* anatase (TiO2), biaxial ε_∥ = +2%, (001) plane: GFN1-xTB (tight binding) (remark: without LO-TO splitting) highest zone-center phonon frequency 496 cm⁻¹ [measured: unstrained TiO2 (anatase, I41/amd): highest zone-centre phonon 639 cm⁻¹ (powder, Raman)]
* B2 RuTi [Pm-3m]: PET-MAD-S 1.6 (machine-learned potential) (remark: without LO-TO splitting) highest zone-center phonon frequency 218 cm⁻¹